According to LDA, a neutral Ga-on-In antisite defect (site 1 of 3) in GaIn₃Sc₂N₆ (space group P3m1) (36 atoms per supercell) has a calculated largest energy gap near the Fermi level of 1.253 eV and a calculated electronic gap between occupied and empty levels of 1.253 eV. According to DD-RSH-CAM, a neutral Pb-on-Cl antisite defect in PbRbSbCl₆ (space group P312) (27 atoms per supercell) (remark: doubtful) has a calculated largest energy gap near the Fermi level of 2.829 eV. At the LDA level, a neutral Ga-on-Tl antisite defect in GaTl₂LiF₆ (space group P3̄m1) (30 atoms per supercell) shows a calculated largest energy gap near the Fermi level of 3.689 eV and a calculated electronic gap between occupied and empty levels of 3.689 eV. According to HSE, substitutional Fe on the Co site in CoSr₂TeO₆ (space group P2₁/c) (site fraction 1/4) (remark: doubtful) has a calculated largest energy gap near the Fermi level of 1.569 eV. According to PBE0-1/3, Sn₂SrSe₃ (space group P3̄m1) has a calculated largest energy gap near the Fermi level of 1.600 eV and a calculated electronic gap between occupied and empty levels of 1.600 eV. According to GFN1-xTB (tight binding), Ag4Br3I (space group I-42m) has a calculated largest energy gap near the Fermi level of 2.618 eV and a calculated electronic gap between occupied and empty levels of 2.618 eV. Measurements on AgBr0.75I0.25 (alloy, Fm-3m) find a band gap of 2.45 eV (4.2 K, analysis of the indirect optical absorption edge). According to DD-r²SCANH, substitutional Te on the Si site in beta-cristobalite silicon(IV) oxide (space group I4̄2d) (site fraction 1/8) has a calculated largest energy gap near the Fermi level of 8.235 eV and a calculated electronic gap between occupied and empty levels of 8.235 eV. Measurements on undoped SiO2 (amorphous, fused silica) find a band gap of 9.0 eV (298 K). According to GFN1-xTB (tight binding), GeSi₁₃ (space group Imm2) has a calculated largest energy gap near the Fermi level of 0.454 eV and a calculated electronic gap between occupied and empty levels of 0.454 eV. At the HSE level, ZnBeS₂ (space group I4̄2d) shows a calculated largest energy gap near the Fermi level of 4.164 eV and a calculated electronic gap between occupied and empty levels of 4.164 eV. At the GGA-PBEsol level, a neutral vacant Sc site in InScN₂ (space group P4̄m2) (32 atoms per supercell) (remark: doubtful) shows a calculated largest energy gap near the Fermi level of 0.772 eV. According to HSE, a neutral vacant Fe site in FeIn₂S₄ (iron diindium tetrasulfide) (space group I4̄2m) (35 atoms per supercell) (remark: doubtful) has a calculated largest energy gap near the Fermi level of 1.359 eV and a calculated electronic gap between occupied and empty levels of 1.359 eV. Measurements on undoped FeIn2S4 (alloy, Fd-3m) find a band gap of 1.38 eV (300 K, optical transmission). According to r²SCAN+rVV10, substitutional As on the Se site (site 3 of 3) in Mo₄Se₇S (space group R3m) (site fraction 1/14) has a calculated largest energy gap near the Fermi level of 0.489 eV and a calculated electronic gap between occupied and empty levels of 0.000 eV. At the r²SCAN level, a neutral vacant Rb site in Ag₃Rb₂CsAs₂ (space group R3̄m) (32 atoms per supercell) shows a calculated largest energy gap near the Fermi level of 1.570 eV and a calculated electronic gap between occupied and empty levels of 0.000 eV. According to HSE, a neutral Ca self-interstitial in SnCa₃Se₄ (space group Cmmm) (32 atoms per supercell) has a calculated largest energy gap near the Fermi level of 1.181 eV and a calculated electronic gap between occupied and empty levels of 1.181 eV. According to r²SCAN, Cs3MnCl5 (space group I4/mcm) has a calculated largest energy gap near the Fermi level of 4.092 eV and a calculated electronic gap between occupied and empty levels of 4.092 eV. According to HSE, substitutional Te on the Si site in ringwoodite (dimagnesium silicate) (site fraction 1/8) has a calculated largest energy gap near the Fermi level of 4.199 eV and a calculated electronic gap between occupied and empty levels of 4.199 eV. Experimentally, undoped Mg2SiO4 (forsterite, Pnma) has a band gap of 8.8 eV (298 K, approximate value). At the optB86b-vdW level, substitutional Se on the Br site in KHBr₂ (space group I4/mcm) (site fraction 1/16) shows a calculated largest energy gap near the Fermi level of 3.431 eV and a calculated electronic gap between occupied and empty levels of 0.141 eV. According to DD-r²SCANH, V substituting for Ag in AgAlO2 (space group P63/mmc) (1 in 8) (remark: doubtful: the run may have ended in a false, metastable or unconverged electronic or spin state) has a calculated largest energy gap near the Fermi level of 0.778 eV, a net spin magnetization integrated over the cell of 2 μB and a max. atomic spin moment ms of 2.308 μB. As measured, undoped AgAlO2 (β, cristobalite type) has a band gap of 2.83 eV. At the r²SCAN level, a neutral Hg self-interstitial in ZnHg₃CdS₅ (space group Cm) (30 atoms per supercell) shows a calculated largest energy gap near the Fermi level of 0.343 eV and a calculated electronic gap between occupied and empty levels of 0.343 eV. According to HSE, InScS₂ (space group P6₃/mmc) has a calculated largest energy gap near the Fermi level of 0.931 eV and a calculated electronic gap between occupied and empty levels of 0.931 eV. According to LDA, a neutral Se-on-Te antisite defect (site 1 of 3) in SnGe₃SeTe₃ (space group Pm) (32 atoms per supercell) has a calculated largest energy gap near the Fermi level of 0.384 eV and a calculated electronic gap between occupied and empty levels of 0.384 eV. At the HSEsol level, substitutional Os on the Fe site in FeRuSrO₆ (space group P312) (site fraction 1/6) shows a calculated largest energy gap near the Fermi level of 0.249 eV, a calculated electronic gap between occupied and empty levels of 0.138 eV, a net spin magnetization integrated over the cell of 22 μB and a max. atomic spin moment ms of 2.759 μB. At the HSE level, Ga5Al2P3As4 (space group P1) shows a calculated largest energy gap near the Fermi level of 2.117 eV and a calculated electronic gap between occupied and empty levels of 2.117 eV. According to BEEF-vdW, AgSrBaSb (space group F4̄3m) has a calculated largest energy gap near the Fermi level of 0.245 eV and a calculated electronic gap between occupied and empty levels of 0.245 eV. According to r²SCAN, Ge substituting for As (next to 3 Al and 1 In) in In2Al2P3As (space group R3m) (1 in 6) has a calculated largest energy gap near the Fermi level of 1.331 eV and a calculated electronic gap between occupied and empty levels of 0.000 eV. According to HSE, a neutral vacant Si site (site 1 of 3) in Si₉C (space group I4̄) (30 atoms per supercell) has a calculated largest energy gap near the Fermi level of 0.349 eV and a calculated electronic gap between occupied and empty levels of 0.349 eV. According to HSE, a neutral B-on-Ga antisite (site 1 of 2) in Ga2Al2BAs5 (space group R3m) (40-atom cell) has a calculated largest energy gap near the Fermi level of 0.896 eV and a calculated electronic gap between occupied and empty levels of 0.896 eV. According to HSE, substitutional P on the N site in Ge₂N₂O (space group Cmc2₁) (12.5% P substitution) has a calculated largest energy gap near the Fermi level of 3.849 eV and a calculated electronic gap between occupied and empty levels of 3.849 eV. At the HSE level, a sheet of Te2As2S (remark: doubtful: the k-points may have missed a band edge, or a crossing of bands) shows a calculated largest energy gap near the Fermi level of 0.399 eV and a calculated electronic gap between occupied and empty levels of 0.399 eV. According to HSE, Sb substituting for Se (site 3 of 3) in K2TeSe3 (space group P21/c) (1 in 12) has a calculated largest energy gap near the Fermi level of 1.444 eV, a net spin magnetization integrated over the cell of 1 μB and a max. atomic spin moment ms of 0.182 μB. At the TASK level, HgCd₆Te₇ (space group R3m) shows a calculated largest energy gap near the Fermi level of 1.084 eV and a calculated electronic gap between occupied and empty levels of 1.084 eV. According to TPSSh, a neutral vacant Sn site in SnTl₂MgTe₄ (space group I4̄2m) (32 atoms per supercell) has a calculated largest energy gap near the Fermi level of 0.804 eV and a calculated electronic gap between occupied and empty levels of 0.804 eV.